titanium(IV) oxide (TiO2) (P63/mmc, no. 194)
functional: DFT-r2SCAN
volume: 24.3 Å^3/atom
measured: TiO2 (P42/mnm): volume = 10.41 Å³/atom (diffraction)

TlNp3 (Pm-3m, no. 221)
functional: PBEsol+SOC
DOS within ~0.2 eV of E_F: 3.146 states/eV per atom
largest local spin magnetic moment μ_spin: 3.249 μ_B
largest orbital moment magnitude on any atom: 2.471 μ_B

BaCu2TiS4 (I222), at 3 GPa
functional: sX-LDA
calculated electronic band gap: 1.61 eV

hafnium trisulphide (HfS3) (Cmcm, no. 63)
functional: r2SCAN+D3(BJ)
cell parameter a: 5.085 Å
cell parameter along the b axis: 18.13 Å
c-axis length: 3.585 Å
theoretical density: 5.522 g cm⁻³
mean nearest-neighbour distance: 2.323 Å
measured: HfS3 (P21/m): density = 5.7 g/cm³

Ni3Au7 (C2/m, no. 12)
functional: EAM (force field)
volume: 15.3 Å^3/atom

Ba2Mg2As2O (I4/mmm)
functional: DFT-r2SCAN
hole eff. mass (directional harmonic avg.): 0.519 m0

RuPbO3 (P21/m, no. 11)
functional: DFT (LDA)
formation energy from the elements: -1.34 eV atom⁻¹

TaSn2MnO8 (Immm, no. 71)
functional: MACE-MPA-0 (machine-learned potential)
volume: 12.2 Å^3/atom